According to r2SCAN meta-GGA, hexagonal Pt2Si in P63/mmc has a DOS near E_F (about ±0.2 eV) of 0.385 states/eV per atom.
At the DFT (PBEsol) level, orthorhombic NiPtSi2 in Pmn21 (under uniaxial strain of +1.5% in the [010] direction) shows a DOS near E_F (about ±0.2 eV) of 0.276 states/eV per atom, a strain energy of 1.925 meV atom⁻¹ and a uniaxial stress (+ tensile, − compressive) of 2.856 GPa.
According to DFT (PBE), trigonal AgTa2 in P-3m1 has a DOS near E_F (about ±0.2 eV) of 0.758 states/eV per atom, a mean Fermi velocity ⟨v_F⟩ of 4.809 10⁵ m/s, a Hill shear modulus of 45.15 GPa, a polycrystalline Young's modulus (Hill) of 124.0 GPa, a single-crystal elastic constant C11 of 244.5 GPa and a single-crystal elastic constant C12 of 116.2 GPa.
At the AM05 level, Ba6In2NF in Fm-3m (-3.6% uniaxial strain along [001]) shows a DOS near E_F (about ±0.2 eV) of 0.848 states/eV per atom.
According to SCAN, monoclinic TiHfSi2 in P21/m has a DOS near E_F (about ±0.2 eV) of 0.259 states/eV per atom.
According to revPBE, rock-salt YAs in Fm-3m has a DOS near E_F (about ±0.2 eV) of 0.111 states/eV per atom, an intraband plasma frequency ω_p (isotropic average) of 2.433 eV and a (ρλ)_avg over directions of 59.54 10⁻¹⁶ Ω m².
According to BLYP, monoclinic Ni2Pd2GeSi3 in Pm has a DOS near E_F (about ±0.2 eV) of 0.321 states/eV per atom.
At the DFT-LDA level, RhAl2 in P4/mmm shows a DOS near E_F (about ±0.2 eV) of 0.407 states/eV per atom and a mean Fermi velocity ⟨v_F⟩ of 7.393 10⁵ m/s.
At the DFT-LDA level, cubic Ag3ScC in Pm-3m shows a DOS near E_F (about ±0.2 eV) of 0.827 states/eV per atom.
At the SCAN level, monoclinic WNbS4 in Cm (constrained to the NbWSe4 lattice) shows a DOS near E_F (about ±0.2 eV) of 0.372 states/eV per atom.
According to DFT (PBE), Cd3GeS4 in R3m has a DOS near E_F (about ±0.2 eV) of 0.102 states/eV per atom.
At the DFT (PBEsol) level, monoclinic Zr5CN4 in C2/m (+3% (001) biaxial strain) shows a DOS near E_F (about ±0.2 eV) of 0.304 states/eV per atom and a half-trace of the in-plane stress tensor (compression negative) of 14.69 GPa.
According to WC, trigonal TaSi3C2Ge2 in P3m1 has a DOS near E_F (about ±0.2 eV) of 0.358 states/eV per atom.
According to r2SCAN meta-GGA, tetragonal TiLaO2S in P4/mmm (under 8 GPa pressure) has a DOS near E_F (about ±0.2 eV) of 0.346 states/eV per atom.
At the r2SCAN meta-GGA level, rhombohedral SnNiAs2 in R3m shows a DOS near E_F (about ±0.2 eV) of 0.618 states/eV per atom and a mean Fermi velocity ⟨v_F⟩ of 5.268 10⁵ m/s.
At the r2SCAN meta-GGA level, trigonal TiCr4CN4 in P3m1 shows a DOS near E_F (about ±0.2 eV) of 0.426 states/eV per atom, an electron spin polarization in an energy window around E_F of 17.51 % and a highest spin magnetic moment among all atomic sites of 0.979 Bohr magnetons.
At the DFT (PBEsol) level, β′-RuNb (under uniaxial strain of -2.4% in the [110] direction) shows a DOS near E_F (about ±0.2 eV) of 1.146 states/eV per atom, a mean Fermi velocity ⟨v_F⟩ of 4.748 10⁵ m/s and a uniaxial stress (+ tensile, − compressive) of -4.015 GPa.
According to PBE+D3, hcp Mg (-2.4% (11-20) biaxial strain) has a DOS near E_F (about ±0.2 eV) of 0.376 states/eV per atom and a half-trace of the in-plane stress tensor (compression negative) of -1.840 GPa.
At the DFT (PBEsol) level, bcc Fe in Im-3m shows a DOS near E_F (about ±0.2 eV) of 0.954 states/eV per atom, a mean Fermi velocity ⟨v_F⟩ of 4.144 10⁵ m/s, an electron spin polarization in an energy window around E_F of 44.32 %, a Hill shear modulus of 102.1 GPa, a polycrystalline Young's modulus (Hill) of 266.5 GPa and a single-crystal elastic constant C11 of 326.7 GPa. Experimentally, Fe (Im-3m) has a shear modulus of 81.4 GPa (293 K), a Young's modulus of 210 GPa (α, 293 K) and a C11 of 241 GPa (α, 298 K).
At the DFT-LDA level, orthorhombic SnCo2Ag in Pmm2 shows a DOS near E_F (about ±0.2 eV) of 1.317 states/eV per atom, an electron spin polarization in an energy window around E_F of -58.49 % and a highest spin magnetic moment among all atomic sites of 1.104 Bohr magnetons.
At the DFT-LDA level, rhombohedral Mn2PBr in R3m (remark: doubtful) shows a DOS near E_F (about ±0.2 eV) of 0.655 states/eV per atom and an electron spin polarization in an energy window around E_F of -2.88 %.
At the DFT-LDA level, HgCdTe2 in R3m (remark: doubtful) shows a DOS near E_F (about ±0.2 eV) of 0.068 states/eV per atom.
According to AM05, δ-WN (under uniaxial strain of +1.6% in the [1-100] direction) has a DOS near E_F (about ±0.2 eV) of 0.515 states/eV per atom and a mean Fermi velocity ⟨v_F⟩ of 7.005 10⁵ m/s.
According to DFT (PBE), NiIn2 in P-3m1 has a DOS near E_F (about ±0.2 eV) of 0.679 states/eV per atom and a mean Fermi velocity ⟨v_F⟩ of 5.674 10⁵ m/s.
At the DFT (PBEsol) level, tetragonal Al2NiCo in P4/mmm (-1.2% (110) biaxial strain) shows a DOS near E_F (about ±0.2 eV) of 0.612 states/eV per atom, a mean Fermi velocity ⟨v_F⟩ of 4.086 10⁵ m/s, an electron spin polarization in an energy window around E_F of 2.79 %, a highest spin magnetic moment among all atomic sites of 0.209 Bohr magnetons, a strain energy of 1.361 meV atom⁻¹ and a half-trace of the in-plane stress tensor (compression negative) of -1.226 GPa.
At the r2SCAN meta-GGA level, C54 TiSi2 in Fddd (under uniaxial strain of -1.5% in the [100] direction) shows a DOS near E_F (about ±0.2 eV) of 0.354 states/eV per atom.
At the DFT (PBE) level, orthorhombic CuAu in Pmmn shows a DOS near E_F (about ±0.2 eV) of 0.272 states/eV per atom and a mean Fermi velocity ⟨v_F⟩ of 10.46 10⁵ m/s.
At the DFT (PBE) level, monoclinic IrMo2ZrSi4 in Pm shows a DOS near E_F (about ±0.2 eV) of 0.658 states/eV per atom, an electron spin polarization in an energy window around E_F of -2.47 % and a highest spin magnetic moment among all atomic sites of 0.334 Bohr magnetons.
According to LAK, Pd2NiSi6 in I4/mmm has a DOS near E_F (about ±0.2 eV) of 0.287 states/eV per atom.
At the DFT-LDA level, L10 PtFe in P4/mmm shows a DOS near E_F (about ±0.2 eV) of 0.720 states/eV per atom, a mean Fermi velocity ⟨v_F⟩ of 4.607 10⁵ m/s, an electron spin polarization in an energy window around E_F of -16.60 % and a highest spin magnetic moment among all atomic sites of 2.641 Bohr magnetons. When it is measured, the ordered moment is 2.8 μB (for Fe, by neutron diffraction, on a bulk sample).
According to LDA (VWN), tetragonal MoW2Nb2 in I4/mmm (+3% (001) biaxial strain) has a DOS near E_F (about ±0.2 eV) of 0.566 states/eV per atom.
At the DFT-LDA level, TlGaPAs in R3m (on the lattice of InGaPAs) (remark: doubtful) shows a DOS near E_F (about ±0.2 eV) of 0.038 states/eV per atom.